Computed values

Compound & Space group & System & Theory & Remark & Result & measured \\
\hline
cristobalite-type BPO4 & I-4 & at 3 GPa & PBE+D3(BJ) & doubtful & directional harmonic mean hole mass ⟨1/m$_{h}$*⟩⁻¹ 2.240 m0 & - \\
RbLiS & P4/nmm & - & DFT-LDA & - & electron effective mass m* 0.31 m0 & - \\
VTa$_{2}$C$_{3}$ & P$\bar{3}$m1 & - & DFT-LDA & - & DOS near E$_{F}$ (about ±0.2 eV) 0.423 states/eV per atom & - \\
antifluorite rubidium selenide & - & - & DFT (PBE) & doubtful & directional harmonic mean hole mass ⟨1/m$_{h}$*⟩⁻¹ 2.613 m0 & - \\
low-temperature LaIr$_{2}$Si$_{2}$ & - & - & DFT (PBEsol) & - & mass density 11.16 g cm⁻³; mean NN distance 2.564 Å; lattice constant a 4.104 Å; cell parameter along the c axis 10.24 Å; Ir-site bond length averaged over the 4 nearest neighbours 2.411 Å & a = 4.111, c = 10.3 Å (ThCr2Si2-type (low-temperature polymorph), 300 K, powder XRD) \\
cubic zinc telluride & - & - & DFT-LDA & - & directional harmonic mean hole mass ⟨1/m$_{h}$*⟩⁻¹ 0.181 m0 & hole mass 0.6 m_e (zincblende) \\
rock-salt TiC & Fm-3m & - & DFT (r2SCAN) & without LO-TO splitting & highest-frequency Γ mode without LO–TO splitting 512 cm-1 & - \\
nickeline (nickel arsenide) & - & under 8 GPa & PET-OMAD-S (machine-learned potential) & - & bulk modulus 180 GPa & - \\
rock-salt scandium monosulfide & Fm$\bar{3}$m & under 8 GPa & DFT (r2SCAN) & - & ρ(300 K) 22.2 μΩ cm & ScS (Fm-3m) at ambient pressure: resistivity 20 μΩ cm (300 K) \\
cubic boron arsenide & F$\bar{4}$3m & +1.6% biaxial strain in (111), no Poisson relaxation & PBE0 & - & calculated minimum vertical band gap 4.658 eV & unstrained BAs (zinc blende, F-43m): smallest direct gap 4.12 eV (300 K, spectroscopic ellipsometry) \\
CrB-type nickel monoboride & - & (001) plane strained biaxially by +1% & DFT (r2SCAN) & - & calculated band gap 0.00 eV & unstrained NiB (Cmcm): band gap 0 eV (metallic, no gap) \\
Ba$_{4}$TeS$_{3}$ & Pm$\bar{3}$m & - & PET-OMAD-S (machine-learned potential) & - & V/N 34.7 Å^3/atom & - \\